DFT results

Task: estimate the r2SCAN result for Ti3Ni4Ge4 [Immm] (+1% biaxial strain in the (001) plane, other dimensions held).
Answer: mean density of states in a window of roughly ±0.4 eV centred on EF 0.563 states/eV per atom, strain energy 3.028 meV atom⁻¹ and mean in-plane stress σ∥ (positive = tensile) 3.732 GPa

Q: What does TM give for Ge5SSe5Te4 [#156]?
A: The mean density of states in a window of roughly ±0.4 eV centred on EF is 0.453 states/eV per atom.

Q: What does PBEsol give for In2Sn3Se3Te3 [#12]?
A: The mean density of states in a window of roughly ±0.4 eV centred on EF is 0.365 states/eV per atom.

Task: estimate the LAK result for Nb3Si5C8 [#156].
Answer: mean density of states in a window of roughly ±0.4 eV centred on EF 0.314 states/eV per atom

Q: What does r2SCAN give for Zr3Co3Zn2Hg [Ama2] (Pm order with 67% unlike pairs)?
A: The mean density of states in a window of roughly ±0.4 eV centred on EF is 0.754 states/eV per atom, the spin polarisation near the Fermi level is -15.49 %, the maximum spin magnetic moment on a single atom is 1.228 Bohr magnetons and the ΔE relative to the Amm2 ordered structure (33% unlike pairs) is 13.38 meV atom⁻¹.

Q: What does r²SCAN-L give for Al2InNP2 [#156]?
A: The mean density of states in a window of roughly ±0.4 eV centred on EF is 0.062 states/eV per atom.

Q: What does rev-vdW-DF2 give for PtTiS2Se2 [#164]?
A: The mean density of states in a window of roughly ±0.4 eV centred on EF is 0.323 states/eV per atom.

Task: estimate the rev-vdW-DF2 result for Au4V [#12].
Answer: mean density of states in a window of roughly ±0.4 eV centred on EF 0.766 states/eV per atom and maximum spin magnetic moment on a single atom 2.034 Bohr magnetons
In experiments on Au4V (I4/m), the ordered moment is 1 μB (for V, pulsed-field magnetization).

Q: What does r2SCAN give for Pt2GeSn [#51]?
A: The mean density of states in a window of roughly ±0.4 eV centred on EF is 0.375 states/eV per atom and the ΔE relative to the Pmmn configuration is 50.17 meV atom⁻¹.

Q: What does vdW-DF-cx give for C8H6N2O2Te4 [#2] (pressure: 1.5 GPa)?
A: The mean density of states in a window of roughly ±0.4 eV centred on EF is 0.075 states/eV per atom.

Task: estimate the HSE12s result for Zn12Cr [#204] (remark: not the ground state).
Answer: mean density of states in a window of roughly ±0.4 eV centred on EF 0.310 states/eV per atom, spin polarisation near the Fermi level 4.11 % and maximum spin magnetic moment on a single atom 4.067 Bohr magnetons

Q: What does r²SCAN+rVV10 give for GaBNSb [#156] (pressure: 3 GPa)?
A: The mean density of states in a window of roughly ±0.4 eV centred on EF is 0.135 states/eV per atom.

Q: What does r2SCAN give for Al10WTa [#149]?
A: The mean density of states in a window of roughly ±0.4 eV centred on EF is 0.331 states/eV per atom, the Voigt–Reuss–Hill shear modulus is 99.73 GPa, the Hill-averaged Young's modulus is 238.8 GPa, the elastic constant C11 is 253.2 GPa, the elastic constant C12 is 68.51 GPa and the elastic constant C13 is 64.15 GPa.

Task: estimate the r2SCAN result for Rh2UGe2 [#139].
Answer: mean density of states in a window of roughly ±0.4 eV centred on EF 0.768 states/eV per atom, spin polarisation near the Fermi level 25.91 % and maximum spin magnetic moment on a single atom 2.482 Bohr magnetons

Q: What does PBEsol give for Ca3Ni8Cd [R3m] (at 5 GPa)?
A: The mean density of states in a window of roughly ±0.4 eV centred on EF is 0.865 states/eV per atom.

Task: estimate the PBEsol result for Co4FeCr3 [#10].
Answer: mean density of states in a window of roughly ±0.4 eV centred on EF 1.075 states/eV per atom and ΔE relative to the Fmm2 configuration 6.477 meV atom⁻¹

Q: What does mBEEF give for Sn3Se4 [#55]?
A: The mean density of states in a window of roughly ±0.4 eV centred on EF is 0.108 states/eV per atom.

Task: estimate the PBEsol result for Mg2Sr2SiGe [#11].
Answer: mean density of states in a window of roughly ±0.4 eV centred on EF 0.175 states/eV per atom

Task: estimate the HSE12s result for ZrFe6Ge4Si2 [P6/mmm] (remark: doubtful: this method may have relaxed the cell to another structure than the given one).
Answer: mean density of states in a window of roughly ±0.4 eV centred on EF 0.248 states/eV per atom and maximum spin magnetic moment on a single atom 3.252 Bohr magnetons

Task: estimate the PBEsol result for GaAl2CuV2 [#139].
Answer: mean density of states in a window of roughly ±0.4 eV centred on EF 0.567 states/eV per atom

Q: What does optB88-vdW give for Mo3VS7Se [#8] (at the lattice parameters of TaMo3S7Se)?
A: The mean density of states in a window of roughly ±0.4 eV centred on EF is 0.307 states/eV per atom.

Task: estimate the PBEsol result for Al2Cu2ZnS6 [#1].
Answer: mean density of states in a window of roughly ±0.4 eV centred on EF 0.470 states/eV per atom

Q: What does N12 give for Au2GaTe3 [Cc]?
A: The mean density of states in a window of roughly ±0.4 eV centred on EF is 0.403 states/eV per atom.

Task: estimate the r²SCAN+rVV10 result for CoTa [#51].
Answer: mean density of states in a window of roughly ±0.4 eV centred on EF 0.995 states/eV per atom